First-principles data

GW (G0W0 from PBEsol) gives double perovskite Ba2YBiO6 [Fm-3m] (on the lattice of Ba2YNbO6) a calculated band gap of 4.14 eV.

WC predicts that hexagonal zirconium ruthenium silicide (ZrRuSi) [P-62m, hexagonal] has a density of states within about 0.2 eV of the Fermi level of 0.441 states/eV per atom.

RPBE+D3 gives cubic gallium phosphide (GaP) [F-43m, cubic] (on the lattice of GaAs) a calculated band gap of 0.76 eV. Measurements on GaP (F-43m) find a band gap of 2.25 eV (p-type).

r2SCAN+D3(BJ) gives defect chalcopyrite CdGa2Te4 (+2.4% biaxial strain in the (001) plane) an energy relative to the unstrained cell of 4.000 meV/atom and a mean in-plane stress, positive in tension of 0.807 GPa.

HSE06@PBE gives calcite-type AlBO3 a calculated band gap of 7.99 eV.

SCAN predicts that monoclinic ordered Ta0.6Nb0.4C [C2/m, monoclinic] has a density of states within about 0.2 eV of the Fermi level of 0.321 states/eV per atom.

PBEsol gives rutile MgF2 [P4_2/mnm, tetragonal] (-3.6% biaxial strain in the (001) plane) a static dielectric constant of 5.6. In the lab, unstrained MgF2 (P42/mnm) shows a static permittivity of 5.5.

PW91 gives rhombohedral cadmium platinum arsenide (CdPtAs2) [R3m, rhombohedral] (on the lattice of MgPtAs2) a density of states within about 0.2 eV of the Fermi level of 0.599 states/eV per atom and a mean Fermi velocity of 5.476 10⁵ m/s.

GW (G0W0 from PBE) gives rutile TiO2 a calculated smallest direct gap of 3.200 eV. In experiments on it, the smallest direct gap is 3.2 eV (rutile).

MACE-MPA-0 (machine-learned potential) gives cubic copper indium oxide (CuIn5O8) [F-43m, cubic] (+1.5% uniaxial strain along [001]) an energy relative to the unstrained cell of 0.867 meV/atom and a uniaxial stress, positive in tension of 1.349 GPa.

MEAM (force field) gives CsCl-type NiMn (+2% biaxial strain in the (001) plane, other dimensions held) an energy relative to the unstrained cell of 7.806 meV/atom and a mean in-plane stress, positive in tension of 5.117 GPa.

optB88-vdW gives orthorhombic Ag-Cu-Sn compound AgCu2Sn [Amm2, orthorhombic] (+1.5% biaxial strain in the (100) plane) a density of states within about 0.2 eV of the Fermi level of 0.276 states/eV per atom, an energy relative to the unstrained cell of 2.490 meV/atom and a mean in-plane stress, positive in tension of 1.577 GPa.

LDA gives tetragonal barium strontium zirconium oxide (BaSrZr2O6) [P4/mmm, tetragonal] (-1.5% biaxial strain in the (001) plane) (remark: doubtful) a hole mass (harmonic mean over directions) of 1.176 m_e.

SevenNet-0 (machine-learned potential) gives cubic ordered Ba0.5Ca0.5 [Pm-3m, cubic] a volume of 52.0 Å³ per atom.

PET-OMat-S (machine-learned potential) predicts that monoclinic Ge8Si7C [Cm, monoclinic] has an elastic Debye temperature of 435.1 K.

PBEsol predicts that layered LiNbO2 (+2% biaxial strain in the (11-20) plane, other dimensions held) has a static dielectric constant of 16.5.

PBE predicts that YAl2N3 [Immm] has a density of 4.741 g/cm³, a mean distance to the nearest neighbour of 2.080 Å, a lattice constant a of 3.044 Å, a lattice constant b of 4.619 Å, a lattice constant c of 9.211 Å and a mean distance from the Al site to its 6 nearest neighbours of 2.165 Å.

PET-OMat-S (machine-learned potential) predicts that orthorhombic Fe-Co-Mn-Ni compound Fe2Co3MnNi2 [Pmmm, orthorhombic] has a volume of 11.1 Å³ per atom.

PBE gives fcc Ru a volume of 13.8 Å³ per atom. In the lab, Ru (P63/mmc) shows a volume of 13.57 Å³/atom (diffraction).

PBE gives trigonal Ga3PAs2 [P3m1, trigonal] a volume of 22.7 Å³ per atom.

PET-MAD-S 1.6 (machine-learned potential) gives rhombohedral ordered In0.125Al0.875 [R-3m, rhombohedral] a volume of 17.2 Å³ per atom.

r2SCAN predicts that orthorhombic In4Al2B2Sb3As5 [Amm2, orthorhombic] (+2.25% shear strain between [100] and [010]) has a mean distance to the nearest neighbour of 2.381 Å, a shortest distance from Al to its first shell of neighbours of 2.449 Å and a longest distance from Al to its first shell of neighbours of 2.619 Å.

AM05 predicts that hexagonal indium bismuth sulfide (InBiS2) [P-6m2, hexagonal] has a calculated band gap of 0.00 eV.

r2SCAN+D3(BJ)-ATM predicts that orthorhombic tungsten rhenium sulfide (W3ReS8) [Pmm2, orthorhombic] (-1.2% uniaxial strain along [001]) has a volume of 18.0 Å³ per atom.